Simulation summary

Within PET-OMat-S (machine-learned potential), WMo2Pt2 in I4mm is found to have an E_form of -0.10 eV atom⁻¹.
In2Ga2S3Te in Pm was studied in DFT (PBEsol), where its compression modulus equals 36 GPa.
Within hybrid DFT (HSE06), cobalt monoboride in I41/amd (-0.5% isotropic strain within the (001) plane) is found to have a calculated bandgap energy of 0.00 eV. Measurements on unstrained CoB (Pnma) find a band gap of 0 eV (a metal, no gap).
ditantalum pentoxide in Cmmm (+1.8% shear deformation between [001] and [100]) was studied in DFT (PBEsol), where its energy relative to the unstrained structure equals 0.861 meV/atom and its shear stress σs equals 1.135 GPa.
Within rev-vdW-DF2, hexagonal boron nitride (-4.5% isotropic strain within the (0001) plane) is found to have an average volume per atom of 8.1 Å³ per atom. Experiment gives unstrained BN (P63/mmc) a volume of 9.04 Å³/atom (diffraction).
Co2Ir3NiAl6 in Pm (keeping the Co2Cu3NiAl6 lattice) was studied in DFT (r2SCAN), where its net magnetization equals 0.12 μB per atom.
Within rev-vdW-DF2, WMo2Se6 in P-6m2 (+1.5% isotropic strain within the (0001) plane) is found to have a harmonic average of the effective mass of holes over crystal directions of 1.012 m0, an energy relative to the unstrained structure of 5.839 meV/atom and a mean biaxial stress (tension positive) of 2.984 GPa.
CaLaMg in I4mm was studied in SevenNet-l3i5 (machine-learned potential), where its Voigt–Reuss–Hill shear modulus equals 10.11 GPa, its VRH Young's modulus equals 26.93 GPa, its C11 equals 33.67 GPa, its C12 equals 20.24 GPa, its C13 equals 23.94 GPa and its C33 equals 40.18 GPa.
Within DFT (r2SCAN), LaGa3 in I4/mmm (keeping the YGa3 lattice) is found to have an electronic density of states near the Fermi level (within about 0.4 eV) of 0.556 states/eV per atom.
LaPt2Ge2 in I4/mmm (keeping the UPt2Ge2 lattice) was studied in DFT (PBEsol), where its electronic density of states near the Fermi level (within about 0.4 eV) equals 0.670 states/eV per atom.
tetragonal BiOBr in P4/nmm (-4.5% biaxial strain in the (001) plane) was studied in PBEsol+D3(BJ) (remark: doubtful), where its harmonic average of the effective mass of holes over crystal directions equals 1.339 m0.
Within DFT (PBEsol), V2ZrPd4Ge2Si2 in Immm is found to have an E_form of -0.59 eV atom⁻¹.